Computed values

LDA predicts that Pd2RhIn3 (P-3m1) has a density of states within about 0.2 eV of the Fermi energy of 0.467 states/eV per atom. r²SCAN gives HfTiB4 (P6/mmm) a formation enthalpy of -1.08 eV per atom. When Mg0.5Zn0.5O (alloy) is measured, the band gap is 4.5 eV (film). TASK predicts that MgZnO2 (Pmmn) (12 GPa) has a calculated bandgap of 4.51 eV. Experiment gives VRh (P4/mmm) a volume of 13.58 Å³/atom (diffraction). PET-MAD-S 1.6 (machine-learned potential) gives VRh (Cmmm) a V/N of 13.4 Å³ per atom. As measured, CaH2 (Pnma) has a volume of 11.98 Å³/atom (diffraction). PBEsol predicts that Ni2In-type CaH2 (relaxed from Cmcm) has a V/N of 10.7 Å³ per atom. r2SCAN+rVV10 predicts that GeSc4STe6 (P-3m1) has a lattice parameter a of 4.054 Å, a c lattice constant of 23.46 Å, a density of 5.223 g/cm³ and an average nearest-neighbour interatomic distance of 2.847 Å. LDA predicts that NbSnS2Se2 (P-3m1) ((0001) in-plane biaxial strain of -2.4%) has a density of states within about 0.2 eV of the Fermi energy of 0.324 states/eV per atom, a strain-induced change in total energy of 13.14 meV/atom and a mean in-plane stress σ∥ (positive = tensile) of -4.255 GPa. PBEsol predicts that MnAu5 (Cmmm) has a formation enthalpy of -0.02 eV per atom. MACE-MPA-0 (machine-learned potential) predicts that MgPd2Ga (P63/mmc) (remark: without LO-TO splitting) has a highest-frequency Γ mode without LO–TO splitting of 224 1/cm. LAK predicts that KNa2BiO4 (I-42m) has a V/N of 16.8 Å³ per atom. PBEsol predicts that MgZn5Te6 (P3m1) (-0.8% biaxial strain in the (10-10) plane) has a strain-induced change in total energy of 0.995 meV/atom and a mean in-plane stress σ∥ (positive = tensile) of -0.699 GPa. PBEsol predicts that Zn7S4Se3 (R3m) has a minimum optical phonon frequency ω_min at the Γ point (imaginary modes negative) of 31.46 1/cm, an average high-frequency dielectric constant of 6.594, a mean κ_lat (T = 300 K) of 13.68 W m-1 K-1, a phonon thermal conductivity κph in the plane normal to c at 300 K of 14.74 W m-1 K-1, a c-axis phonon thermal conductivity κph at T = 300 K of 11.56 W m-1 K-1 and a lattice thermal conductivity (κxx + κyy + κzz)/3 at 300 K with one isotope per element of 14.26 W m-1 K-1. In the lab, unstrained AgAlTe2 (I-42d) shows a band gap of 2.35 eV. HSE06 predicts that chalcopyrite AgAlTe2 ((110) in-plane biaxial strain of +1.6%) has a calculated minimum direct band gap of 1.983 eV. PBEsol predicts that InGaAl2N4 (P-42m) has a V/N of 11.8 Å³ per atom. r²SCAN gives CdGdPtGe2 (F222) a magnetic moment of 1.41 Bohr magnetons per atom. optB88-vdW gives LaPdGaAl (R3m) a V/N of 21.8 Å³ per atom. r²SCAN predicts that SrCdAg5 (I-4m2) has a formation enthalpy of -0.17 eV per atom. HSE06 predicts that Cd3Zn2S4Te (Imm2) has a calculated bandgap of 1.31 eV. PBEsol predicts that KNbO2 (R3m) has an elastic modulus C13 of 48.50 GPa, an elastic modulus C33 of 311.6 GPa, an elastic modulus C44 of 61.03 GPa, a ν_VRH of 0.249, a polycrystalline longitudinal elastic wave velocity vl of 7.049 km s⁻¹ and a speed of sound (shear waves, polycrystal) of 4.076 km s⁻¹. HSEsol+SOC gives Sn2Ge9Pb (P3m1) a calculated bandgap of 0.00 eV. optB86b-vdW predicts that AuGeSb (P3m1) (lattice fixed to that of AuGeAs) has a density of states within about 0.2 eV of the Fermi energy of 0.390 states/eV per atom and an average vF of 11.95 10⁵ m/s. GW (G0W0@r2SCAN) gives K2MgZnAu2Se4 (C222) a calculated bandgap of 2.83 eV. HSE06 predicts that Ni5Al (Cmmm) (-4.5% uniaxial strain parallel to [001]) has a density of states within about 0.2 eV of the Fermi energy of 0.244 states/eV per atom, a spin polarization near the Fermi level of -3.58 % and a max. atomic spin moment ms of 0.845 μB. r²SCAN predicts that SiC (I212121) has a distance from Si to its farthest first-shell neighbor of 2.224 Å.